Crystal & Symmetry & Case & Theory & Remark & Result & experiment \\
\hline
VClBr3 & Pmn21 & at 1 GPa & sX-LDA & - & magnetic moment per atom 0.20 Bohr magnetons per atom & - \\
NiZnSn$_2$O$_6$ & No. 146 & - & r²SCAN & - & formation enthalpy -1.62 eV per atom & - \\
Ni5Ag & P4/mmm & - & optB88-vdW & doubtful: it includes the strain energy of another functional's geometry & formation enthalpy 0.13 eV per atom & - \\
La5C & R-3m & - & LDA & - & average DOS within approximately ±0.2 eV of the Fermi level 1.094 states/eV per atom & - \\
HfNbO4 & I-4m2, No. 119 & under 12 GPa pressure & r²SCAN & - & ρ$_{0λ}$ along c 43.64 10⁻¹⁶ Ω m² & - \\
MnCo & No. 51 & - & SOGGA & without LO-TO splitting & highest Γ-point phonon frequency 329 1/cm & - \\
ordered MgSe$_{0.5}$Te$_{0.5}$ & No. 156 & - & r²SCAN & - & theoretical VBM–CBM gap 2.42 eV & - \\
Sc$_3$Pd$_2$Ni & No. 123 & -2% uniaxial strain along [110] & HSE06 & - & volume per atom 17.1 Å³/atom & - \\
Ti$_4$N & No. 221 & - & PET-OMAD-S (machine-learned potential) & - & volume per atom 14.0 Å³/atom & - \\
CsK$_3$AuCl$_3$ & No. 221 & - & BEEF-vdW & - & Voigt–Reuss–Hill shear modulus 7.01 GPa; Hill Young's modulus E$_H$ 17.91 GPa; elastic stiffness constant C$_{11}$ 31.00 GPa; elastic stiffness constant C$_{12}$ 4.65 GPa; elastic stiffness constant C$_{44}$ 4.47 GPa; highest zone-center phonon frequency of the computed cell 143.9 1/cm & - \\
KAlS$_2$ & No. 15 & - & PET-OMAD-S (machine-learned potential) & - & Voigt–Reuss–Hill shear modulus 10.11 GPa; Hill Young's modulus E$_H$ 25.43 GPa; ν$_{VRH}$ 0.258; longitudinal wave velocity of the polycrystalline aggregate 3.866 km s⁻¹; polycrystalline shear wave velocity 2.209 km s⁻¹; Debye temperature from elastic constants 246.4 K & - \\
ordered TaSnS$_{3.5}$Se$_{0.5}$ & No. 156 & -1.5% uniaxial strain along [11-20] & rVV10 & - & volume per atom 22.0 Å³/atom & - \\
HfSeTe & No. 156 & at 1.5 GPa & rVV10 & - & lowest zone-centre optic mode frequency (negative when imaginary) 21.19 1/cm & - \\
Co2MnSb & Fm-3m & on the lattice of Co2MnGa & HSE06 & - & lowest zone-centre optic mode frequency (negative when imaginary) 189.6 1/cm & - \\
AsSBr & No. 2 & at 6 GPa & rVV10 & - & cell length a 3.637 Å; b lattice parameter 6.311 Å; cell length c 6.738 Å; mass per unit volume 4.655 g/cm^3; average distance from each atom to its closest neighbor 2.572 Å; d$_{min}$(As–first shell) 2.445 Å & - \\
SrNiF$_6$ & No. 166 & - & r²SCAN & - & theoretical minimum direct band gap 2.156 eV & - \\
HfRuI$_6$ & No. 162 & -1.5% biaxial strain in the (0001) plane & r2SCAN+D3(BJ) & - & theoretical VBM–CBM gap 1.43 eV & - \\
LaCuAl$_2$Ga & No. 107 & +3% biaxial strain in the (001) plane, other dimensions held & PBEsol+D3(BJ) & - & theoretical VBM–CBM gap 0.00 eV & - \\
PoTeSe$_4$ & No. 10 & - & LDA & - & formation enthalpy -0.02 eV per atom & - \\
Mg$_3$Zn$_3$S$_5$Se & No. 156 & - & PBEsol & - & volume per atom 21.4 Å³/atom & - \\
FeMn$_4$ & No. 87 & at 4 GPa & LDA & - & magnetic moment per atom 0.00 Bohr magnetons per atom & - \\
huanzalaite (magnesium tungsten oxide) & - & +2.25% shear strain between [100] and [010] & r²SCAN & - & strain energy 0.760 meV atom⁻¹; shearing stress (τ) 1.002 GPa & - \\
Ti$_2$SiN & No. 160 & - & HISS & - & average DOS within approximately ±0.2 eV of the Fermi level 0.224 states/eV per atom; avg. Fermi velocity v$_F$ 7.471 10⁵ m/s & - \\
strontium hexafluoroplumbate (SrPbF$_6$) & No. 225 & - & WC & doubtful & hole eff. mass (directional harmonic avg.) 5.774 m0 & - \\
Y$_4$RuNi$_3$ & No. 123 & - & PBEsol & - & average DOS within approximately ±0.2 eV of the Fermi level 0.542 states/eV per atom; Voigt–Reuss–Hill shear modulus 42.76 GPa; Hill Young's modulus E$_H$ 112.2 GPa; elastic stiffness constant C$_{11}$ 176.2 GPa; elastic stiffness constant C$_{12}$ 58.49 GPa; elastic stiffness constant C$_{13}$ 66.99 GPa & - \\
wurtzite boron arsenide & - & - & WC & - & volume per atom 13.6 Å³/atom & BAs (F-43m): volume = 13.63 Å³/atom (diffraction) \\
Ga$_4$PN$_2$Sb & No. 115 & - & MACE-MPA-0 (machine-learned potential) & - & lowest zone-centre optic mode frequency (negative when imaginary) 44.10 1/cm & - \\
NaSc2BiO6 & R3, No. 146 & under 8 GPa pressure & HSE06 & - & volume per atom 12.0 Å³/atom & - \\
TiRuAl$_2$ & No. 216 & at 8 GPa & r²SCAN & without LO-TO splitting & highest Γ-point phonon frequency 410 1/cm & - \\
MgCdSe2 & P-4m2 & on the lattice of MgCdS2 & HSE06 & - & theoretical minimum direct band gap 2.951 eV & - \\
LaNiO$_3$ & No. 74 & +0.75% shear strain between [010] and [001] & r²SCAN & without LO-TO splitting & highest Γ-point phonon frequency 606 1/cm & - \\
InAl$_2$P$_2$Bi & No. 8 & - & LDA & - & effective mass of electrons 0.08 m0 & - \\